Simulation summary

At the optB88-vdW level, the (010) surface of MgZnO2 (space group Pmc21) (11.2 Å film) shows an ionization energy of 5.07 eV. At the DFT-PBE level, a 2D slab of niobium diselenide (NbSe2) (space group P6_3/mmc, hexagonal) (5L) shows a work function of 5.61 eV. In the lab, NbSe2 (P63/mmc) shows a work function of 5.9 eV. At the DFT-r2SCAN level, the neutral O vacancy (VO) (next to 1 Ta and 2 W) in WTaO4 (space group Cmmm, orthorhombic) (24-atom cell, μi = μi(pure element)) shows a formation energy of 4.55 eV. At the DFT-PBEsol level, Y2LiNaSe4(010) surface (space group C2/m, monoclinic) (film thickness 6.1 Å) shows a mean distance to the nearest neighbour of 2.734 Å, a distance between the film's outermost nuclei of 4.194 Å and a shortest distance between two atoms of 2.602 Å. At the DFT-PBEsol level, SnSi3CGe3(010) surface (space group Cm, monoclinic) (film thickness 3.8 Å) shows a mean distance to the nearest neighbour of 2.128 Å, a distance between the film's outermost nuclei of 3.540 Å and a shortest distance between two atoms of 1.802 Å. According to r2SCAN+rVV10, VScB2(010) surface (space group P2_1/m, monoclinic) (film thickness 4.6 Å) has a density of states within about 0.2 eV of the Fermi level of 0.549 states/eV per atom. According to DFT-r2SCAN, Na substituting for Zr (site 1 of 2) in HfZr2TiSi4 (space group Pm) (1 in 8) has a lattice constant a of 5.245 Å, a lattice constant b of 3.726 Å, a lattice constant c of 6.914 Å, a mean distance from the doped site to its 7 nearest neighbours of 2.756 Å and a change in volume per atom of 0.524 %. According to DFT-PBE, the neutral Mo vacancy (VMo) in Al5Mo (space group P-1, triclinic) (molybdenum-rich, 36 atoms/cell) has a formation energy of 2.91 eV. At the SevenNet-l3i5 (machine-learned potential) level, the (001) facet of manganese disulfide (MnS2) (space group Pa-3, cubic) (film thickness 8.2 Å) shows a surface energy of 0.77 J/m2. At the DFT-PBEsol level, the neutral P vacancy (VP) (site 3 of 3) in a sheet of silicon phosphide (SiP) (supercell size: 36 atoms) shows a height between the outermost atoms of 4.779 Å, a mean outward shift of the defect site's first shell of neighbours of -0.169 Å and a largest shift of a host atom of 0.427 Å. According to DFT-PBE, a neutral Ba vacancy (site 1 of 2) in BaI2 (space group P31m) (27-atom cell) has a net spin moment of the cell of 1.999 μB and a largest spin moment on one atom of 0.269 μB. At the DFT (LDA) level, Pb2CGe (space group R3m) shows a density of states within about 0.2 eV of the Fermi level of 0.386 states/eV per atom and a mean Fermi velocity of 9.026 10⁵ m/s. At the PBE+D3(BJ) level, orthorhombic cadmium diphosphide(010) surface (film thickness 11.0 Å) shows a calculated smallest direct gap of 0.937 eV. In experiments on bulk CdP2 (P43212), the band gap is 2.02 eV (single crystal, 293 K). According to DFT-PBEsol, the (110) facet of zinc telluride (ZnTe) (film thickness 17.3 Å) has a surface energy of 0.34 J/m2. Experiment gives it a surface energy of 0.56 J/m² ((110) face, fracture energy, fracture experiments). At the vdW-DF level, rutile titanium dioxide(001) surface (space group P4_2/mnm, tetragonal) (film thickness 7.4 Å) (remark: doubtful: it includes the strain energy of another functional's geometry) shows a surface energy of 1.72 J/m2. Experiment gives TiO2 (rutile, P42/mnm) a mean surface energy of 2.2 J/m² (calorimetry). According to DFT-r2SCAN, TaTiGe2Si2(100) surface (space group C2, monoclinic) (film thickness 8.5 Å) has a work function of 4.31 eV. At the DFT-r2SCAN level, ScS (space group R-3m) (under +3% of biaxial strain in the (111) plane) shows a density of states within about 0.4 eV of the Fermi level of 0.528 states/eV per atom. According to DFT-PBE, pyrite-type nickel disulfide has a density of states within about 0.4 eV of the Fermi level of 0.734 states/eV per atom. According to PET-OMAD-S (machine-learned potential), Cd4MgSSe4(100) surface (space group Imm2, orthorhombic) (film thickness 6.4 Å) has a surface energy of 0.41 J/m2. At the DFT-PBEsol level, a substitutional P dopant (PSi) (site 1 of 4) in silicon (Si) (space group P-1, triclinic) (site fraction 1/32) shows a lattice constant a of 3.891 Å, a lattice constant b of 6.270 Å, a lattice constant c of 7.090 Å, a mean distance from the doped site to its 4 nearest neighbours of 2.335 Å and a change in volume per atom of -0.697 %. According to DFT-PBE, neutral interstitial B (B_i) in calcium hexaboride (CaB6) (space group Pm-3m, cubic) (boron-rich, 56 atoms/cell) (remark: doubtful: it includes the strain energy of another functional's geometry) has a formation energy of 3.47 eV. At the DFT-PBEsol level, RuCuAl2 (space group Cmme) shows a lowest optical phonon at the zone centre (negative if imaginary) of 117.8 cm⁻¹. According to SevenNet-0 (machine-learned potential), cesium bifluoride (CsHF2) (space group I4/mcm, tetragonal) has a formation energy of -2.27 eV/atom. Experiment gives it a formation enthalpy of -923.8 kJ/mol (single crystal, 298 K). According to MACE-MPA-0 (machine-learned potential), the (11-20) surface of CoPd (space group P-6m2) (7.9 Å film) has a surface energy of 1.59 J/m2. According to HSE06@PBE, a (001) film of ZrSiO4 (about 8 Å thick) has a calculated smallest direct gap of 6.321 eV. According to DFT-PBE, PtLiNaH4 (space group I-4m2, tetragonal) has a formation energy of -0.37 eV/atom. At the SevenNet-0 (machine-learned potential) level, LaLi3CSe (space group P3m1, trigonal) shows a bulk modulus of 57 GPa. According to HSE06@PBE, the (11-20) facet of barium sulfide (BaS) (space group P6_3/mmc, hexagonal) (film thickness 6.6 Å) has an electron affinity of 1.96 eV. Experiment gives BaS (cubic, Fm-3m) an electron affinity of 0.84 eV (800 K). According to DFT-PBE, NbScSi2(010) surface (space group Pmc2_1, orthorhombic) (film thickness 15.6 Å) has a work function of 3.72 eV. At the DFT-PBE level, Cd substituting for Ag in MgAg (space group P4/mmm) (under +1.5% of biaxial strain in the (001) plane, 1 in 16) shows a substitution energy of 0.30 eV. According to SCAN, a neutral Ge-on-Pt antisite (GePt) (site 3 of 5) in PdPt7GeSi7 (space group Pm, monoclinic) (32-atom cell, μi = μi(pure element)) (remark: doubtful: it includes the strain energy of another functional's geometry) has a formation energy of 3.38 eV. At the DFT-PBEsol level, a (100) film of GaAlN2 (about 10 Å thick ({11-20} on the underlying hexagonal axes), with In for the outermost Al) shows an ionization energy of 5.44 eV.